Simulation summary

Crystal, Symmetry, Case, Functional, Remark, Highest phonon wavenumber at q = 0 (without LO–TO splitting) [cm-1], experiment
Pd2NaH, "Fd-3m, no. 227", -, DFT-PBEsol, without LO-TO splitting, 1354, -
CuPO2, "I-42d, no. 122", in the CuBO2 lattice, DFT-PBEsol, without LO-TO splitting, 672, -
Ti2N, P-3m1, +3.6% shear strain between [11-20] and [1-100], GFN1-xTB (tight binding), without LO-TO splitting, 365, -
Co2GeS4, "I-42m, no. 121", -, DFT (r2SCAN), without LO-TO splitting, 373, -
In4NAs3, "P3m1, no. 156", at 4.5 GPa, DFT (r2SCAN), without LO-TO splitting, 525, -
Al3BN4, "P-43m, no. 215", at 6 GPa, DFT (r2SCAN), without LO-TO splitting, 805, -
ScAg2BO4, "I-4, no. 82", shear strain of +1.2% between the [100] and [001] directions, DFT (r2SCAN), without LO-TO splitting, 861, -
KIBr2, "P63/mmc, no. 194", -, DFT-PBEsol, without LO-TO splitting, 208, -
K2NiF4-type ZnRb2F4, "I4/mmm, no. 139", -, DFT (r2SCAN), without LO-TO splitting, 371, -
HgP2, P-3m1, -, DFT (LDA), doubtful: it relaxed to a cell whose proportions differ from the given one's by over 8%; without LO-TO splitting, 519, -
OsMn2Si, "Pmmm, no. 47", -, DFT-PBEsol, doubtful; without LO-TO splitting, 373, -
CClN, "Pmmn, no. 59", at 6 GPa, DFT (LDA), without LO-TO splitting, 2256, "CClN (Pmmn) at ambient pressure: highest zone-centre phonon = 2210 cm⁻¹ (polycrystal, 78 K, Raman)"